crystal & symmetry & system & theory & remark & V/N [Å³ per atom] & measured \\
\hline
MgAgAlSe3 & Cm & Cm order with 57% unlike pairs & DFT-PBEsol & doubtful: it relaxed to a cell whose proportions differ from the given one's by over 8% & 25.1 & - \\
NbSn3SSe7 & P3m1 & - & rVV10 & - & 25.6 & - \\
CdSnSSe & Pmm2 & - & rVV10 & - & 25.5 & - \\
K2NaGeOF5 & I4mm & +2.25% biaxial strain in the (110) plane & DFT-PBEsol & - & 14.5 & - \\
As2S3 & P-1 & -1% biaxial strain in the (001) plane & HSE06+D3 & - & 25.3 & unstrained As2S3 (P-1): volume 24.42 Å³/atom (diffraction) \\
NbW & Amm2 & - & DFT-r2SCAN & - & 16.8 & - \\
MnAg2 & C2/m & +1.5% biaxial strain in the (010) plane & PET-OMat-S (machine-learned potential) & - & 17.2 & - \\
Pu4As3P & Pm-3m & +1.5% biaxial strain in the (001) plane & CHGNet 0.3.0 (machine-learned potential) & - & 24.6 & - \\
TaIr2Co & Ama2 & - & DFT (LDA) & - & 13.6 & - \\
MgIrRhAl & F-43m & +3% biaxial strain in the (001) plane & SCAN & - & 14.1 & - \\
Co3NiGe4 & C2/m & - & HSE12s & - & 12.8 & - \\
NaRhS2 & R-3m & - & PET-OMat-S (machine-learned potential) & - & 18.0 & - \\
Ge3Si3C2 & Pm & - & DFT-r2SCAN & - & 16.2 & - \\
TiSn3SSe7 & P3m1 & at 3 GPa & r²SCAN+D3(BJ) & - & 23.0 & - \\
Sc2Ti2Ni7Pd5 & I-42m & +3% biaxial strain in the (001) plane & MACE-MPA-0 (machine-learned potential) & - & 14.2 & - \\
LuBiO4 & I41/amd & - & MS-PBEl & - & 15.3 & - \\